First-principles data

crystal & symmetry & case & measured & functional & remark & result \\
\hline
MgZn$_3$Se$_2$TeS & Cm, no. 8 & - & - & PET-OMat-S (machine-learned potential) & - & speed of sound (shear waves, polycrystal) 2.261 km/s; θ$_D$^el 257.3 K \\
LaY$_3$S$_6$ & P2$_1$/m, no. 11 & - & - & HSE06 & - & a 11.07 angstrom; cell length b 4.010 angstrom; lattice constant c 11.34 angstrom; D$_{calc}$ 4.164 g/cm3; average distance from each atom to its closest neighbor 2.739 angstrom; β angle of the conventional unit cell 108.6 deg \\
Au3Ag5 & I-4m2 & - & - & PBEsol & - & volume 16.7 Å^3/atom \\
Ti$_2$AgAl$_3$ & P3m1, no. 156 & - & - & rVV10 & doubtful: it includes the strain energy of another functional's geometry & formation enthalpy -0.09 eV/atom \\
alpha-cristobalite silica(001) surface & - & 8.8 Å film & SiO2 (phase not stated): electron affinity 0.9 eV & N12-SX & - & conduction band minimum below the vacuum level 3.65 eV \\
ZrCuGe(001) surface & Pnma, no. 62 & 3.7 Å film & - & r2SCAN & - & average distance from each atom to its closest neighbor 2.504 angstrom; distance between the top and bottom atomic planes of the slab 2.274 angstrom; smallest interatomic separation 2.390 angstrom \\
In$_3$Ga$_2$PAs$_4$(010) surface & Cm, no. 8 & 8.3 Å film & - & HSE06 & - & computed band gap 1.73 eV \\
AgAu$_3$Al$_4$S$_2$Te$_6$ & P1, no. 1 & - & - & EV93 & - & computed band gap 1.61 eV \\
HfW3N2 & P4mm & - & - & r2SCAN+SOC & - & mean density of states in a window of roughly ±0.4 eV centred on E$_F$ 0.288 states/eV per atom \\
Hf$_6$Si$_2$P(10-10) surface & P-62m, no. 189 & 18.6 Å film & - & r2SCAN+SOC & doubtful: it includes the strain energy of another functional's geometry & surface energy 2.32 J/m^2 \\
BeCd$_4$Se$_5$ & I-4, no. 82 & - & - & r2SCAN & - & hole eff. mass (directional harmonic avg.) 0.291 m0; polycrystalline shear modulus in the Voigt-Reuss-Hill approximation 20.10 GPa; Hill-averaged Young's modulus 53.92 GPa; elastic stiffness coefficient c$_{11}$ 77.92 GPa; elastic stiffness coefficient c$_{12}$ 42.29 GPa; elastic stiffness coefficient c$_{13}$ 48.65 GPa \\
pentatantalum trisilicide (Ta$_5$Si$_3$) & Fmmm, no. 69 & substitutional Sb on the Ta site ($\mathrm{Sb_{Ta}}$) (4-fold site), 1 in 20 & - & PBEsol & - & ΔE$_{sub}$ 4.72 eV \\
Al$_4$As$_3$Sb & Amm2, no. 38 & substitutional Sn on the Sb site ($\mathrm{Sn_{Sb}}$), 1 in 4 & - & HSE06 & - & computed largest energy gap near the Fermi level 0.681 eV; computed highest occupied to lowest unoccupied eigenvalue gap 0.000 eV \\
2H-tungsten ditelluride & - & - & WTe2 (1T' monolayer, Pmn21): band gap 0.06 eV (monolayer, film, ARPES) & MN15 & - & computed largest energy gap near the Fermi level 2.542 eV; computed highest occupied to lowest unoccupied eigenvalue gap 2.542 eV \\
Mg$_3$ScNi$_4$(110) surface & P4/mmm, no. 123 & 4.4 Å film & - & BLYP & - & electron work function 2.50 eV \\
CsP$_{3}$Zn$_{4}$ & No. 123 & potassium atom occupying a cesium lattice site (K$_{Cs}$), 1 of 4 replaced & - & r2SCAN & - & ΔE$_{sub}$ 0.25 eV \\
Hg$_7$BiO$_8$ & P1, no. 1 & middle pair & - & optPBE-vdW & doubtful: it includes the strain energy of another functional's geometry & pair interaction energy E$_{int}$ (negative values indicate attraction) -0.487 eV \\
Hf2C & R-3m & (10-11) surface, 11.1 Å film & - & LDA & doubtful: it includes the strain energy of another functional's geometry & surface energy 2.69 J/m^2 \\
BeV$_2$O$_6$ & C2, no. 5 & neutral vanadium self-interstitial, 36-atom cell & - & r2SCAN & doubtful: differences from other cells or methods may come from unequal k-meshes, smearings or other settings & maximum site-projected spin moment 1.121 μ_B \\
AlB2-type TiB2 & P6/mmm & F substituting for B, 1 in 16 & - & r2SCAN & - & mean density of states in a window of roughly ±0.4 eV centred on E$_F$ 0.220 states/eV per atom \\
Fe$_{2}$Si$_{2}$Tm & No. 139 & (100) face, 3.9 Å thick & - & PBEsol & doubtful & mean density of states in a window of roughly ±0.2 eV centred on E$_F$ 2.520 states/eV per atom \\
Ca$_2$VO$_3$ & C2/m, no. 12 & substitutional Ti on the vanadium site ($\mathrm{Ti_{V}}$), 1 in 8 & - & HSE06 & - & a 5.681 angstrom; cell length b 3.290 angstrom; lattice constant c 7.891 angstrom; average nearest-neighbor distance at the 6-coordinate dopant site 2.228 angstrom; volumetric strain based on volume per atom 0.232 % \\
Sn2Ge2S3Se5 & Pm & sheet, 2 layers & - & MVS & doubtful & valence band maximum below the vacuum level 6.77 eV \\
Rh2Ni5Al7 & P2/m & - & - & r2SCAN+rVV10 & - & mean density of states in a window of roughly ±0.4 eV centred on E$_F$ 0.426 states/eV per atom \\